DFT results

With GW (G0W0 from PBEsol), we obtain for AgCN (R3m) (+0.5% biaxial strain in the (11-20) plane) a computed band gap of 5.61 eV.
Calculations on orthorhombic ThSeF2 (Pmmn, orthorhombic) with mTASK yield a harmonic mean of the directional hole effective masses of 0.516 mₑ.
With r2SCAN meta-GGA, we obtain for tetragonal Ti2Co2Ag (P4/mbm, tetragonal) a B0 of 167 GPa.
With DFT-LDA, we obtain for rutile TaO2 (P42/mnm) a D(E) averaged from about 0.2 eV below to about 0.2 eV above EF of 0.387 states/eV per atom.
Calculations on body-centered cubic V with HISS yield a computed band gap of 0.00 eV. Experimentally, V (Im-3m) has a band gap of 0 eV (a metal, no gap).
Calculations on orthorhombic AgInTeS (I212121, orthorhombic) (under uniaxial strain of -1% in the [100] direction) with r2SCAN meta-GGA yield a strain-induced change in total energy of 0.202 meV atom⁻¹ and a tension-positive uniaxial stress of -0.213 GPa.
With DFT-LDA, we obtain for ZrMnIr (Imma) (+1.5% biaxial strain in the (001) plane) a net spin moment of 0.00 μB/atom.
With PET-OMAD-S (machine-learned potential), we obtain for tetragonal Ba2MgN2 (I4/mmm, tetragonal) a mean atomic volume of 23.4 A^3/atom.
Calculations on tetragonal Ca2Ni4AgBi3 (P-4m2, tetragonal) with DFT (PBEsol) yield a D(E) averaged from about 0.2 eV below to about 0.2 eV above EF of 0.558 states/eV per atom.
With mBJ, we obtain for rhombohedral Ba2LaTaO6 (R-3, rhombohedral) (under biaxial strain of -1.5% in the (11-20) plane) (remark: doubtful: the cells may differ in a second way, such as a distortion that only some of them made, so their differences needn't come from the stated change) a computed band gap of 4.88 eV.
Calculations on trigonal Ca3STe2 (P-3m1, trigonal) with r2SCAN meta-GGA yield a single-crystal elastic constant C13 of 29.30 GPa, a single-crystal elastic constant C33 of 78.19 GPa, a single-crystal elastic constant C44 of 36.55 GPa, a Hill-averaged Poisson ratio of 0.229, a polycrystalline longitudinal elastic wave velocity vl of 4.702 km/s and a transverse wave speed cT in a polycrystalline solid of 2.788 km/s.
Calculations on trigonal PdPtFeTe6 (P312, trigonal) with r2SCAN meta-GGA yield a D(E) averaged from about 0.2 eV below to about 0.2 eV above EF of 0.537 states/eV per atom, a degree of spin polarisation around EF of -42.87 % and a highest spin moment of any atom of 0.833 Bohr magnetons.
With HSE06 hybrid DFT, we obtain for orthorhombic TaNbFe (Fmmm, orthorhombic) a D(E) averaged from about 0.2 eV below to about 0.2 eV above EF of 0.585 states/eV per atom.
With r2SCAN meta-GGA, we obtain for La2NiZrO6 (R-3) (on the lattice of La2NiTiO6) a net spin moment of 0.20 μB/atom.
Calculations on tetragonal Rb2MgCl2Br2 (I4/mmm, tetragonal) with DFT (PBEsol) yield a harmonic mean of the directional hole effective masses of 1.810 mₑ, an arithmetic mean of the Voigt and Reuss shear moduli of 9.71 GPa, an E_Hill of 25.24 GPa, a single-crystal elastic constant C11 of 42.68 GPa and a single-crystal elastic constant C12 of 13.30 GPa.
Calculations on Cs2Ag2ZrSe4 (P1) with HSE06 hybrid DFT yield a total energy with respect to the C222 configuration with 100% unlike-atom pairs of 121.2 meV atom⁻¹.
Calculations on Mn2Pt3Al (P4mm) with r2SCAN meta-GGA yield a computed band gap of 0.00 eV.
Calculations on trigonal Ba3Au2Zn2P4 (P-3m1, trigonal) with HSE03 yield a computed band gap of 0.00 eV.
With r2SCAN meta-GGA, we obtain for rhombohedral AgAsSeS (R3m, rhombohedral) a mean atomic volume of 20.2 A^3/atom.
Calculations on tetragonal K2AgBr7 (I4/mmm, tetragonal) with DFT-LDA yield a formation energy of -1.10 eV atom⁻¹.
Calculations on tetragonal Gd2CuO4 (I4/mmm, tetragonal) (under uniaxial strain of -2.4% in the [100] direction) with HSE06 hybrid DFT yield a computed band gap of 0.00 eV. In the lab, unstrained Gd2CuO4 (I4/mmm) shows an optical gap of 1.36 eV.
With HSE06+D3, we obtain for triclinic C10H8Br2F2Sb2Pt (P-1, triclinic) a mean atomic volume of 14.1 A^3/atom.
Calculations on Ta2W3Co4 (P-3m1) with r2SCAN meta-GGA yield a net spin moment of 0.88 μB/atom.
With HSE06@PBE, we obtain for Ag2PtF6 (P-3m1) (on the lattice of K2PtF6) a computed band gap of 3.93 eV.
Calculations on trigonal Sr3Bi2 (P-3m1, trigonal) with HSE06 hybrid DFT yield a computed band gap of 0.64 eV.
With MN12-SX, we obtain for triclinic Mg4Cd4Te3SSe4 (P1, triclinic) (in the Mg4Pb4Te3SSe4 lattice) a computed band gap of 1.92 eV.
Calculations on hexagonal TaNi3Ge2 (P63/mmc, hexagonal) with PET-OMat-S (machine-learned potential) yield a single-crystal elastic constant C44 of 43.02 GPa, a Hill-averaged Poisson ratio of 0.359, a polycrystalline longitudinal elastic wave velocity vl of 4.964 km/s, a transverse wave speed cT in a polycrystalline solid of 2.330 km/s and a Debye temperature from elastic wave velocities of 330.9 K.
Calculations on B2 RuAl (under biaxial strain of -0.8% in the (110) plane) with MACE-MPA-0 (machine-learned potential) yield a mean atomic volume of 13.5 A^3/atom. In experiments on unstrained RuAl (Pm-3m), the volume is 13.39 Å³/atom (diffraction).
With EAM (force field), we obtain for tetragonal Pt5Al (P4/mmm, tetragonal) a single-crystal elastic constant C44 of 67.46 GPa, a Hill-averaged Poisson ratio of 0.384, a polycrystalline longitudinal elastic wave velocity vl of 4.087 km/s, a transverse wave speed cT in a polycrystalline solid of 1.771 km/s and a Debye temperature from elastic wave velocities of 240.9 K.
With SevenNet-0 (machine-learned potential), we obtain for tetragonal MgTiO3 (P4mm, tetragonal) (remark: without LO-TO splitting) a highest phonon wavenumber at q = 0 (without LO–TO splitting) of 828 cm⁻¹. When MgTiO3 (R-3) is measured, the highest zone-centre phonon is 714 cm⁻¹ (powder, 293 K, Raman spectroscopy).
Calculations on monoclinic Ge5C7 (Cm, monoclinic) with rSCAN (remark: doubtful: it includes the strain energy of another functional's geometry) yield a formation energy of 1.03 eV atom⁻¹.
With DFT (PBEsol), we obtain for orthorhombic AgPdNiGa (Pmmm, orthorhombic) (remark: doubtful: it relaxed to a cell whose proportions differ from the given one's by over 8%) a transverse wave speed cT in a polycrystalline solid of 2.478 km/s and a Debye temperature from elastic wave velocities of 345.0 K.